We ran AM05 on hcp Hf (#194) and found that its mean atomic volume is 21.6 Å3/atom. When it is measured, the volume is 22.38 Å³/atom (diffraction). When CuAl₂ (#65) is calculated with PBEsol, the ρ_calc is 4.559 g/cm³, the mean nearest-neighbor separation is 2.683 angstrom, the a-axis lattice constant is 3.880 angstrom, the lattice parameter b is 11.63 angstrom, the c-axis lattice parameter is 3.792 angstrom and the mean distance d_avg of the 12 nearest atoms from the Al site is 2.726 angstrom. When CuAl2 (θ, I4/mcm) is measured, the density is 4.36 g/cm³. When SiC (#38) is calculated with PBEsol, the lowest zone-center optical phonon frequency (negative if imaginary) is 174.3 1/cm. We ran LDA on Hf₂FePt₃ (#166) (remark: doubtful: it includes the strain energy of another functional's geometry) and found that its E_f is -0.72 eV atom⁻¹. We ran r2SCAN on ordered Mg₀.₂Zn₀.₈O (#12) (-1% equibiaxial strain in (001)) and found that its strain energy per atom is 1.826 meV/atom and its mean in-plane stress (negative in compression) is -3.084 GPa. When a 2D form of Cu₂WS₄ (uniaxial strain of +1% in the sheet plane, transverse to the shortest primitive vector) is calculated with HSE06, the electron affinity is 3.91 eV. We ran PBEsol on MgGeN₂ (#156) (+3% [0001] uniaxial strain) and found that its mean atomic volume is 12.2 Å3/atom. We ran BLYP on Sr₂GeTiO₆ (#164) and found that its harmonic mean of the directional hole effective masses is 1.794 m0. We ran PET-OMat-S (machine-learned potential) on Ca₃PCl₃ perovskite and found that its E_f is -2.14 eV atom⁻¹. When Y2TaNbO8 (P2) (at 8 GPa) is calculated with PBEsol, the harmonic mean of the directional hole effective masses is 1.785 m0. When L12 YTl₃ is calculated with r2SCAN (remark: doubtful), the DOS within ~0.2 eV of EF is 0.458 states/eV per atom. When Sr₂TiPbO₆ (#123) is calculated with PBEsol (remark: without LO-TO splitting), the top zone-centre optical mode is 755 1/cm. When SiGeN2F2 (Cmmm) (at 1.5 GPa) is calculated with PBE+D3(BJ), the relative volume change is -1.891 %. When GeSi₂N₄ (#160) (P = 4 GPa) is calculated with r2SCAN, the calculated minimum vertical band gap is 3.287 eV. We ran PBEsol on La2LuTaO7 (Cmmm) and found that its effective mass of electrons is 0.55 m0. We ran PBEsol on Li₃N (#191) (+1% equibiaxial strain in (0001)) and found that its mean atomic volume is 11.1 Å3/atom. Measurements on unstrained Li3N (P6/mmm) find a volume of 11.36 Å³/atom (diffraction). When GaSbSeTe2 (Imm2) (+0.5% uniaxial strain along [001]) is calculated with PBEsol (remark: doubtful), the DOS within ~0.2 eV of EF is 0.347 states/eV per atom. We ran LDA on Hg₄S₂SeTe (#156) and found that its E_f is -0.19 eV atom⁻¹. When Ta₂ReRu (#225) is calculated with MS2 (remark: without LO-TO splitting), the top zone-centre optical mode is 195 1/cm. We ran r2SCAN on AlW (#156) and found that its DOS within ~0.2 eV of EF is 0.580 states/eV per atom. When VCo₂NiSi₂ (#26) (+1.6% equibiaxial strain in (001)) is calculated with PBE, the calculated VBM–CBM gap is 0.00 eV. When L10 PtZn (+1% equibiaxial strain in (001)) is calculated with PBE, the DOS within ~0.2 eV of EF is 0.206 states/eV per atom, the average Fermi velocity is 11.31 10⁵ m/s, the strain energy per atom is 1.014 meV/atom and the mean in-plane stress (negative in compression) is 1.604 GPa. We ran GFN1-xTB (tight binding) on In₃Ga₂N₄As (#44) and found that its K0 is 78 GPa. We ran WC on Rb₂FBr (#127) (-0.5% [100] uniaxial strain) and found that its calculated minimum vertical band gap is 3.920 eV. We ran HSE06@PBE on MgZnSSe (P3m1) and found that its calculated minimum vertical band gap is 3.146 eV. We ran LAK on Cr3Si (Pm-3n) (-3.6% biaxial strain in the (111) plane, other dimensions held) and found that its DOS within ~0.2 eV of EF is 0.597 states/eV per atom, its strain energy per atom is 64.96 meV/atom and its mean in-plane stress (negative in compression) is -26.75 GPa. We ran PET-OMat-S (machine-learned potential) on BaNiOSe (#63) and found that its lowest zone-center optical phonon frequency (negative if imaginary) is 53.68 1/cm. We ran PBE on TiNbCN (R3m) and found that its E_f is -1.10 eV atom⁻¹. When perovskite KNiF₃ (-3% equibiaxial strain in (001)) is calculated with SevenNet-l3i5 (machine-learned potential), the mean atomic volume is 13.0 Å3/atom. We ran PBEsol on TiWO₅ (#38) and found that its a-axis lattice constant is 3.760 angstrom, its lattice parameter b is 3.801 angstrom, its c-axis lattice parameter is 12.67 angstrom, its ρ_calc is 5.715 g/cm³ and its mean nearest-neighbor separation is 1.884 angstrom. When alpha-PtO₂ (#164) (+1.2% equibiaxial strain in (0001)) is calculated with PBE+D3(BJ), the low-frequency dielectric constant is 11.2. We ran PBE+D3(BJ) on 2H-WSe₂ (+2.4% equibiaxial strain in (0001)) and found that its εzz (z normal to the (0001) plane) is -0.885 %.